First-principles data

| Crystal | Space group | Case | experiment | Method | Mean atomic volume [Å³ per atom] |
|---|---|---|---|---|---|
| stannite Cu2CdGeSe4 | I-42m | -3.6% biaxial strain in the (001) plane | - | GAM | 25 |
| chalcopyrite copper gallium telluride | - | uniaxial strain ε = -3% along [110] | - | MACE-MPA-0+D3(BJ) (machine-learned potential) | 27 |
| Bi4 Ga5 In2 P3 | R3m | - | - | PBEsol | 28 |
| Hg3 Mg1 S2 Se2 | R3m | - | - | PBEsol | 26 |
| In1 N2 Ti4 Zn1 | P-6m2 | - | - | HSE06 | 14 |
| Sc2Se | P63/mmc | - | - | r2SCAN | 23 |
| Mg1 Se4 W1 | C2/c | - | - | vdW-DF-cx | 25 |
| As1 Bi2 Cd3 Sb3 Sn3 | Cm | - | - | HSE06 | 35 |
| MoVC | I-42d | - | - | LDA | 11 |
| Co1 Cu1 Pd8 | Cmmm | 9 GPa | - | EAM (force field) | 14 |
| Rb2HfF6 (rubidium hexafluorohafnate) | Fm-3m | - | Rb2HfF6 (P-3m1): volume 17.43 Å³/atom (diffraction) | PET-MAD-S 1.6 (machine-learned potential) | 19 |
| ScAlN2 | R3m | -3% biaxial strain in the (11-20) plane | - | r2SCAN | 12 |
| Br2 Cl1 Cs2 I3 Pb1 | Fmm2 | - | - | r2SCAN+rVV10 | 40 |
| Rh3 Zn1 | P-6m2 | - | - | PBEsol | 13 |
| Br8 Ca1 Ra2 Sr1 | C2/m | - | - | PET-MAD-S 1.6 (machine-learned potential) | 37 |
| In3 Pd2 | P-3m1 | -1.6% (0001) biaxial strain | - | SCAN | 19 |
| Ag1 Ba1 S1 Se2 Y1 | Cmcm | - | - | PET-MAD-S 1.6+D3(BJ) (machine-learned potential) | 26 |
| Ba1 Si1 Sn1 Zn2 | I4mm | - | - | PBEsol | 22 |
| Ag4TiTe3S | Cm | - | - | PET-OMat-S (machine-learned potential) | 28 |
| Mg2 N2 Ni1 | C2/m | +3% (001) biaxial strain | - | HSE06 | 13 |
| ZrPtGeSi | Pmn21 | - | - | WC | 17 |
| Na6 O1 Te2 | P-3m1 | - | - | PBEsol | 23 |
| GeSi3 | R3m | -0.8% biaxial strain in the (0001) plane | - | Tersoff (force field) | 20 |
| MoS3 | P4/ncc | - | - | HSE06+D3 | 24 |
| Ga5As4Sb | R3m | - | - | HSE06 | 24 |
| Ga2 In1 P3 | P3m1 | -0.8% (0001) biaxial strain | - | SG4 | 21 |
| As4 Ga2 Si1 Zn1 | I-42m | - | - | SCAN+rVV10 | 22 |
| Ag2 Ba1 Ga1 Sn1 | Imm2 | - | - | r2SCAN+SOC | 25 |
| Co4 Ge4 Zr3 | Immm | - | - | PET-OMat-S (machine-learned potential) | 15 |
| ScCoFeGe2 | I-4m2 | -0.75% biaxial strain in the (001) plane | - | PBEsol | 14 |
| Au2 Cd1 Zn1 | P4/mmm | - | - | HSE06 | 17 |
| Co1 Ir2 | P-3m1 | - | - | optB86b-vdW | 13 |